How well do first-principles methods describe TaBr5 (C2/m)?

Volume. Measurements give 31.43 Å³/atom (293 K, diffraction). Calculations give 30.8 Å³/atom with r²SCAN+rVV10.